DFT results

Q: What does DFT (PBE) give for anti-K2NiF4-type Ba4Sb2O (uniaxially strained by +3% along [110], zero transverse strain)?
A: The energy relative to the unstrained cell is 6.242 meV/atom and the uniaxial stress, positive in tension is 1.829 GPa.

Q: What does rVV10 give for C1 Ge1 Si2 [Cm] ((001) biaxial strain, ε = -0.5%)?
A: The volume is 18.5 Å³/atom.

Task: estimate the DFT (PBE) result for Cu2 In1 O4 Sc1 [P-3m1].
Answer: bulk modulus 128 GPa

Task: estimate the PBE+D3(BJ) result for Mo1 Se2 Te2 W1 [P-6m2] (ε_biax = +2.4% in the (0001) plane, all other strains zero).
Answer: energy relative to the unstrained cell 14.36 meV/atom and mean in-plane stress, positive in tension 4.360 GPa

Q: What does DFT (r2SCAN) give for Ca2 O6 V1 W1 [P21/c]?
A: The magnetic moment is 0.00 μB/atom.

Q: What does DFT (r2SCAN) give for AlBNP [P3m1]?
A: The shear modulus (Hill average) is 127.5 GPa, the Young's modulus (Hill average) is 308.4 GPa, the elastic constant C11 is 393.7 GPa, the elastic constant C12 is 83.45 GPa and the elastic constant C13 is 57.92 GPa.

Task: estimate the r2SCAN+rVV10 result for O6 Pb1 Sr1 Zr2 [Pmm2].
Answer: formation energy -3.19 eV/atom

Task: estimate the DFT (PBE) result for Hf2 La1 O7 Sc1 [C2] (+1.6% [010] uniaxial strain).
Answer: calculated smallest direct gap 4.644 eV

Q: What does rigid-ion Morse (force field) give for Ba2TiSnO6 [P4/mmm] (-2% biaxial strain in the (110) plane)?
A: The volume is 13.1 Å³/atom.

Task: estimate the DFT (PBE) result for Ag3 Ge2 Zn3 [Pmm2].
Answer: volume 17.2 Å³/atom

Q: What does DFT (PBEsol) give for Cs2PdF6 [Fm-3m] (on the lattice of Rb2PdF6)?
A: The mean distance to the nearest neighbour is 2.171 Å and the mean distance from the Cs site to its 12 nearest neighbours is 3.034 Å.

Task: estimate the PW91 result for ordered MoS1.5Se0.5 [P3m1] (uniaxially strained by +3.6% along [1-100], zero transverse strain).
Answer: calculated smallest direct gap 1.104 eV

Task: estimate the DFT (r2SCAN) result for beryllium selenate (BeSeO4) [I-4] (at the lattice parameters of BeSO4) (remark: without LO-TO splitting).
Answer: highest zone-center phonon 906 cm-1

Q: What does DFT (PBEsol) give for Mg2TiO4 [P-3m1] (on the lattice of Mg2SiO4) (remark: without LO-TO splitting)?
A: The highest zone-center phonon is 821 cm-1.
Experimentally, unstrained Mg2TiO4 (alloy, Fd-3m) has a highest zone-centre phonon of 728 cm⁻¹ (Raman spectroscopy).

Task: estimate the DFT-LDA result for Al2 C1 O1 Zr6 [C2/m] ((001) biaxial strain, ε = -1.2%).
Answer: density of states within about 0.2 eV of the Fermi level 0.638 states/eV per atom, energy relative to the unstrained cell 4.322 meV/atom and mean in-plane stress, positive in tension -3.507 GPa

Q: What does PBE+D3(BJ) give for Mo3 S8 V1 [Pmm2]?
A: The density of states within about 0.4 eV of the Fermi level is 0.243 states/eV per atom.